Simulation summary

L21 MnRh₂Al
functional: r2SCAN+SOC
net moment: 1.09 μB per atom

epsilon-dititanium nitride (P4₂/mnm), vanadium at the Ti position, 25% V doping
functional: HSE06 hybrid DFT
remark: doubtful: the average over energy may be far from the value at the Fermi level itself, and can even change the other way
density of states within about 0.4 eV of the Fermi level: 0.407 states/eV per atom

Pt₄Pd₅Zn₄, (110) film, film thickness ~14 Å, plane indexed on the ordered lattice, Ir replacing the outermost Pt atoms
functional: HSE06 hybrid DFT
density of states within about 0.2 eV of the Fermi level: 0.365 states/eV per atom
spin polarisation near the Fermi level: -9.10 %
largest spin moment on one atom: 0.971 μB

ordered InP₀.₆Sb₀.₄ (C2), neutral In vacancy (V_In) (site 2 of 3), 30-atom supercell, referenced to the pure elements
functional: PET-MAD-S 1.6 (machine-learned potential)
defect formation energy: 3.23 eV

La₂RhPtP₂ (P-6m2)
functional: DFT (PBEsol)
elastic constant C33: 161.2 GPa
elastic constant C44: 42.86 GPa
Poisson's ratio (Hill average): 0.342
longitudinal speed of sound in a polycrystal: 4.624 km/s
transverse speed of sound in a polycrystal: 2.265 km/s
elastic Debye temperature: 277.7 K

SiP (silicon phosphide) (R3m)
functional: HSE06+D3
computed smallest direct gap: 2.791 eV
hole mass (harmonic mean over directions): 0.449 m_e
experimental value: SiP (Cmc21): band gap = 1.71 eV

Mg₄Hg₄SeSTe₆ (Cm)
functional: PET-OMat-S (machine-learned potential)
bulk modulus: 36 GPa

Ti₄W₄C₅ (R3m), Zr at the Ti position (Zr_Ti) (3-fold site), substituted fraction x = 1/8
functional: HSE06 hybrid DFT
substitution energy: 0.41 eV